{"compound": "Cu2FeSiTe4", "space_group": "Fmm2", "method": "SevenNet-0 (machine-learned potential)", "ΔH_f [eV atom⁻¹]": -0.06}
{"compound": "MgMnGe2O6", "space_group": "C2/c", "method": "r2SCAN", "magnetic moment per atom [μB/atom]": 0.00}
{"compound": "In4SbAs2P", "space_group": "P-42m", "method": "PBEsol", "lattice constant a [Å]": 6.156, "cell length c [Å]": 6.131, "theoretical density [g/cm3]": 5.445, "average nearest-neighbour interatomic distance [Å]": 2.625, "minimum first-shell distance around As [Å]": 2.652, "maximum first-shell bond length around arsenic [Å]": 2.652}
{"compound": "Al2B3N5", "space_group": "Cm", "method": "PET-OMat-S (machine-learned potential)", "volume per atom [A^3/atom]": 8.9}
{"compound": "Ga2B2AsPSb2", "space_group": "Pm", "method": "PET-OMat-S+D3(BJ) (machine-learned potential)", "ΔH_f [eV atom⁻¹]": 0.18}
{"compound": "In3GaSbP3", "space_group": "R3m", "system": "under biaxial strain of -1.5% in the (0001) plane", "method": "PET-OMAD-S (machine-learned potential)", "remark": "without LO-TO splitting", "highest-frequency Γ mode without LO–TO splitting [1/cm]": 314}
{"compound": "AgAu3S2", "space_group": "C2/m", "method": "r2SCAN", "remark": "doubtful: it includes the strain energy of another functional's geometry", "ΔH_f [eV atom⁻¹]": 0.05}
{"compound": "perovskite RbMnF3", "method": "PBEsol", "volume per atom [A^3/atom]": 14.9}
{"compound": "Cd5Hg3Te8", "space_group": "Cm", "method": "PBE", "ΔH_f [eV atom⁻¹]": -0.36}
{"compound": "La2NiSiO6", "space_group": "P4/mmm", "method": "r2SCAN", "remark": "not the ground state; doubtful", "volume per atom [A^3/atom]": 11.1}
{"compound": "ZrTi3Si4", "space_group": "Cc", "method": "PBE", "volume per atom [A^3/atom]": 15.7}
{"compound": "CdMnTe2", "space_group": "Pmmm", "method": "PBE", "remark": "doubtful", "mean density of states in a window of roughly ±0.4 eV centred on E_F [states/eV per atom]": 0.224}
{"compound": "LiNbO3", "space_group": "C2/m", "method": "MACE-MPA-0 (machine-learned potential)", "volume per atom [A^3/atom]": 12.7, "experimental value": "LiNbO3 (R3c): volume = 10.61 Å³/atom (293 K, diffraction)"}
{"compound": "SnS", "system": "two-dimensional structure, same cell size and shape as SnSe", "method": "HSE06@PBE", "ionization potential [eV]": 5.13}
{"compound": "Ca2LaTaO6", "space_group": "Pmm2", "method": "SevenNet-0 (machine-learned potential)", "volume per atom [A^3/atom]": 17.6}
{"compound": "W3GeSi5", "space_group": "Fmm2", "method": "LDA", "remark": "doubtful", "mean density of states in a window of roughly ±0.2 eV centred on E_F [states/eV per atom]": 0.097}
{"compound": "YPbPS", "space_group": "P4/mmm", "system": "under biaxial strain of -4.5% in the (001) plane", "method": "PBE", "mean density of states in a window of roughly ±0.2 eV centred on E_F [states/eV per atom]": 0.052, "E_strain [meV per atom]": 69.91, "mean biaxial stress (tension positive) [GPa]": -11.12}
{"compound": "Ca3PCl3 perovskite", "method": "PBEsol", "lattice constant a [Å]": 5.626, "theoretical density [g/cm3]": 2.402, "average nearest-neighbour interatomic distance [Å]": 2.813, "experimental value": "a = 5.683 Å (diffraction)"}
{"compound": "rhombohedral Ba2BiTaO6", "method": "PBE", "calculated E_g [eV]": 2.59, "experimental value": "Ba2BiTaO6 (R-3): band gap = 3.2 eV (film, 40 nm, optical absorption)"}
{"compound": "Al8C3Si3", "space_group": "C2/m", "method": "PBEsol", "volume per atom [A^3/atom]": 15.4}
{"compound": "InAlPAs", "space_group": "Pmm2", "method": "SevenNet-l3i5 (machine-learned potential)", "volume per atom [A^3/atom]": 24.9}
{"compound": "CoNiGe2", "space_group": "Pmn21", "system": "applied [001]–[010] shear of +4.5%", "method": "r2SCAN", "average nearest-neighbour interatomic distance [Å]": 2.315, "minimum first-shell distance around Co [Å]": 2.293, "maximum first-shell bond length around cobalt [Å]": 2.907}
{"compound": "Cd2SSe", "space_group": "R3m", "method": "HSE06@PBE", "calculated E_g [eV]": 1.51}
{"compound": "Ni3In3Sb2", "space_group": "Pmm2", "method": "TPSS", "remark": "doubtful: it includes the strain energy of another functional's geometry", "ΔH_f [eV atom⁻¹]": 0.10}